{"compound": "aragonite (CaCO₃)", "method": "r2SCAN", "bulk elastic modulus [GPa]": 77, "experiment": "bulk modulus = 65.4 GPa (aragonite, powder, 298 K, high-pressure synchrotron X-ray diffraction)"}
{"compound": "CaSiN2", "space_group": "I-42d", "method": "an optimally tuned hybrid (PBE-based)", "calculated band gap indirectness (E_dir − E_g) from the optimally tuned hybrid [eV]": 0.15, "optimally tuned α_SR [%]": 24.4, "spread of the Wannier function used for tuning [Å²]": 1.61}
{"compound": "Zr₂TiS₆", "space_group": "P-31m", "method": "r2SCAN+D4", "atomic volume [Å3/atom]": 22.0}
{"compound": "Ni₃Cd₂S₂", "space_group": "R-3m", "method": "r2SCAN", "enthalpy of formation [eV per atom]": -0.41}
{"compound": "NaGdAg6O8", "space_group": "Pm-3", "method": "r2SCAN", "remark": "the magnetic order is undecided", "largest atom-resolved magnetic moment [μB]": 6.90, "J_s [T]": 0.38, "abs(P(E_F)) [%]": 1, "E(lowest non-FM order) − E(FM) [meV per magnetic atom]": 0.0}
{"compound": "Mn₂TeO₆", "space_group": "P-31c", "method": "r2SCAN", "enthalpy of formation [eV per atom]": -1.64}
{"compound": "KLuO₂", "space_group": "R-3m", "method": "PBE", "crystallographic density D_x [g/cm^3]": 6.52, "energy relative to competing phases [meV per atom]": -147, "cohesive energy per atom [eV per atom]": 5.55}
{"compound": "EuBiO4", "space_group": "Fddd", "method": "PBEsol", "Hubbard-I promotion energy of an f electron into empty conduction states [eV]": 5.4}
{"compound": "Mn2RuP2", "space_group": "P-4m2", "method": "r2SCAN", "calculated bandgap [eV]": 0.00}
{"compound": "MgCoO₂", "space_group": "R-3m", "method": "r2SCAN+U", "largest atom-resolved magnetic moment [μB]": 2.62, "J_s [T]": 0.00, "E(lowest non-FM order) − E(FM) [meV per magnetic atom]": -2}
{"compound": "CsAgF3 perovskite", "space_group": "I4/mcm", "method": "HSE06", "total magnetic moment per atom [Bohr magnetons per atom]": 0.00}
{"compound": "CsBe₂Br₂F₃", "space_group": "P-3m1", "method": "HSE06", "atomic volume [Å3/atom]": 26.6}